Simulation summary

Hf2SnS4Se2 (space group P-3m1, trigonal) by rev-vdW-DF2 → formation energy -1.25 eV/atom
Al2TaNbO8 (space group Cm), -2% biaxial strain in the (100) plane by PBEsol → mean electron effective mass 1.57 m_e
CoNi5 (space group P2/m, monoclinic), (100) biaxial strain, ε = +0.5% by MEAM (force field) → energy relative to the unstrained cell 0.609 meV/atom, mean in-plane stress, positive in tension 1.775 GPa
chalcopyrite ZnGeAs2, +2.4% uniaxial deformation along [100], cell otherwise fixed by r²SCAN0 → calculated smallest direct gap 1.600 eV; vs experimental value: unstrained ZnGeAs2 (chalcopyrite, I-42d): band gap 1.15 eV (at Γ)
Rb2TeCl4Br2 (space group I4/mmm, tetragonal), +1.6% uniaxial deformation along [110], cell otherwise fixed by HSE06 → mean electron effective mass 0.57 m_e
As2S2Se (space group R3m, rhombohedral), (0001) biaxial strain, ε = +0.5% by HSE06+D3 → volume 21.2 Å³/atom
Cs2NiBrCl5 (space group I4mm, tetragonal), (001) biaxial strain, ε = -1.2% by sX-LDA (remark: doubtful) → hole mass (harmonic mean over directions) 1.896 m_e
reidite (ZrSiO4) (space group I41/a, tetragonal) by r²SCAN → calculated band gap 4.74 eV; vs experimental value: ZrSiO4 (I41/amd): band gap 7.1 eV (estimate from synchrotron-excited luminescence spectra)